LiScO2 in R-3m / DFT (r2SCAN) / volume per atom: 12 A^3/atom
rhombohedral Hf2Zr2CN3 in R-3m, rhombohedral / PET-MAD-S 1.6 (machine-learned potential) / formation energy: -1.8 eV atom⁻¹
orthorhombic ZrCuAl in Imma, orthorhombic, +3% strain applied along the [010] axis / DFT (LDA) / electronic DOS in a window of about ±0.2 eV centered on the Fermi energy: 1.151 states/eV per atom
Fe3CoPt2 in P2/m, -2.4% biaxial strain in the (010) plane / EAM (force field) / volume per atom: 12 A^3/atom
cubic Cs2PF6 in Fm-3m, cubic / DFT-PBEsol (remark: without LO-TO splitting) / highest Γ-point phonon frequency: 513 1/cm
orthorhombic La4In5S13 in Pbam, orthorhombic / DFT-PBEsol / electronic DOS in a window of about ±0.4 eV centered on the Fermi energy: 0.164 states/eV per atom / Hill-averaged shear modulus G_H: 24.49 GPa / Young's modulus (Voigt–Reuss–Hill average): 65.94 GPa / polycrystalline Poisson's ratio ν (Hill average): 0.346 / speed of sound (longitudinal, polycrystalline): 4.534 km s⁻¹ / v_t (polycrystal): 2.198 km s⁻¹
orthorhombic germanium dioxide (GeO2) in Pbca, orthorhombic / vdW-DF3-opt1 / theoretical lowest direct band-gap energy E_dir: 1.811 eV; vs expt.: GeO2 (rutile, P42/mnm): band gap 4.6 eV (single crystal, spectroscopic ellipsometry)
trigonal BaZn2As2 in P-3m1, trigonal / BEEF-vdW / formation energy: -0.7 eV atom⁻¹
rhombohedral Au2Al2C3 in R3m, rhombohedral, P = 1.5 GPa / DFT (r2SCAN) / theoretical VBM–CBM gap: 0.0 eV
Mo2TiS2Se4 in P-3m1, on the lattice of Hf2TiS2Se4 / rev-vdW-DF2 / electronic DOS in a window of about ±0.2 eV centered on the Fermi energy: 0.557 states/eV per atom
tetragonal TiNbCo2Si4 in P-4m2, tetragonal / SevenNet-0 (machine-learned potential) / lowest ω_opt(Γ) (< 0 if imaginary): 69.84 1/cm
orthorhombic Mo2Co3Al in Cmmm, orthorhombic / DFT (r2SCAN) / unit cell dimension a: 4.198 Å / length of lattice vector b: 13.01 Å / c lattice constant: 2.701 Å / crystal density: 8.905 g/cc / mean nearest-neighbor separation: 2.426 Å / minimum first-shell distance around Al: 2.329 Å